DFT results

- Sc$_{5}$Sn$_{3}$ in P6$_{3}$/mcm: MACE-MPA-0 (machine-learned potential) E$_{form}$ -0.69 eV per atom
- W2Rh3Co3 in Amm2: DFT-PBEsol volume 12.7 Å^3/atom
- 3C-SiC in F-43m: DFT-PBEsol calculated density 3.215 g cm⁻³, mean NN distance 1.888 Å, a-axis lattice constant 4.359 Å, average distance from the C site to its 4 nearest neighbors 1.888 Å; vs experiment: density 3.17 g/cm³ (zincblende, 300 K), a = 4.36 Å (3C, 300 K)
- In$_{2}$AlAsSb$_{2}$ in Imm2, +2.4% isotropic strain within the (100) plane: DFT-r2SCAN energy relative to the unstrained structure 11.38 meV/atom, average in-plane stress (σ$_{xx}$ + σ$_{yy}$)/2 (tensile > 0) 2.391 GPa
- Ba$_{2}$SnTiO$_{6}$ in Amm2: MACE-MPA-0 (machine-learned potential) E$_{form}$ -2.77 eV per atom
- ordered Ga$_{0.25}$Al$_{0.75}$P$_{0.5}$As$_{0.5}$ in Pm, -1% isotropic strain within the (001) plane: GFN1-xTB (tight binding) energy relative to the unstrained structure 1.815 meV/atom, average in-plane stress (σ$_{xx}$ + σ$_{yy}$)/2 (tensile > 0) -1.351 GPa
- ordered W$_{0.5}$Mo$_{0.5}$Te$_{2}$, sheet: HSE03 conduction band minimum below the vacuum level 3.50 eV
- MgCdV$_{3}$O$_{8}$ in P6$_{3}$mc: PBE+U E$_{form}$ -2.38 eV per atom
- SrTiSn2Si2 in Amm2: DFT-PBEsol E$_{form}$ -0.04 eV per atom
- NbMoN2 in P-6m2, on the lattice of HfMoN2: DFT-PBEsol D(E) averaged from about 0.2 eV below to about 0.2 eV above E$_{F}$ 0.469 states/eV per atom, average Fermi velocity 3.815 10⁵ m/s
- BaAu$_{5}$ in P6/mmm: r²SCAN+D3(BJ) D(E) averaged from about 0.2 eV below to about 0.2 eV above E$_{F}$ 0.446 states/eV per atom
- MnP-type PdGe, -0.5% axial strain in the [100] direction: DFT-PBE a-axis lattice constant 5.805 Å, b-axis length 3.604 Å, length of lattice vector c 6.325 Å, calculated density 8.988 g cm⁻³, mean NN distance 2.515 Å, distance from germanium to the closest atom in its first coordination shell 2.515 Å; vs experiment: PdGe (Pnma): a = 5.782, b = 3.481, c = 6.259 Å (on the paper's own axes)
- WZ InP: DFT-PBE calculated density 4.578 g cm⁻³, mean NN distance 2.578 Å, a-axis lattice constant 4.206 Å, length of lattice vector c 6.902 Å, shortest In–X distance (X any atom) 2.578 Å; vs experiment: InP (P63mc): a = 4.142, c = 6.801 Å (nanostructure, X-ray diffraction); InP (cubic, F-43m): density 4.81 g/cm³ (300 K)
- BeMg$_{2}$O$_{3}$ in Imm2: MACE-MPA-0 (machine-learned potential) volume 10.4 Å^3/atom
- AlNb in P4/mmm: DFT-PBE calculated density 5.910 g cm⁻³, mean NN distance 2.829 Å, a-axis lattice constant 2.829 Å, length of lattice vector c 4.208 Å, average distance from the Nb site to its 12 nearest neighbors 2.879 Å
- MgPbO$_{2}$ in P4/nmm: r²SCAN+rVV10 volume 17.7 Å^3/atom
- ordered BaZr$_{0.5}$Ti$_{0.5}$O$_{3}$ in P4/mmm: LAK calculated bandgap 2.28 eV; vs experiment: BaZr0.5Ti0.5O3 (alloy, Pm-3m): band gap 3.3 eV (diffuse reflectance)
- VMoC$_{2}$ in R$\bar{3}$m: PET-OMat-S (machine-learned potential) compression modulus 288 GPa
- ordered AgIn$_{0.5}$Ga$_{0.5}$Te$_{2}$ in Aem2: DFT-PBE calculated density 5.636 g cm⁻³, mean NN distance 2.726 Å, a-axis lattice constant 9.117 Å, b-axis length 9.140 Å, length of lattice vector c 12.88 Å
- CsCl-type YZn, +1% isotropic strain within the (111) plane: DFT-PBE volume 23.3 Å^3/atom; vs experiment: unstrained YZn (Pm-3m): volume 22.56 Å³/atom (diffraction)
- AgCu$_{4}$NiSn$_{2}$ in Amm2: DFT-PBEsol a-axis lattice constant 4.353 Å, b-axis length 5.516 Å, length of lattice vector c 9.549 Å, calculated density 9.532 g cm⁻³, mean NN distance 2.631 Å, distance from nickel to the closest atom in its first coordination shell 2.649 Å
- CuBi in P63/mmc, +3.6% uniaxial strain along [1-100]: DFT-r2SCAN volume 21.6 Å^3/atom
- trigonal W3ReS4Se4 in P3m1, trigonal, +2% equibiaxial strain in (0001): r²SCAN+D3(BJ) D(E) averaged from about 0.4 eV below to about 0.4 eV above E$_{F}$ 0.237 states/eV per atom, energy relative to the unstrained structure 7.834 meV/atom, average in-plane stress (σ$_{xx}$ + σ$_{yy}$)/2 (tensile > 0) 3.425 GPa
- Tl$_{2}$TeCl$_{6}$ in Fm$\bar{3}$m, at 1 GPa: DFT-r2SCAN calculated bandgap 2.61 eV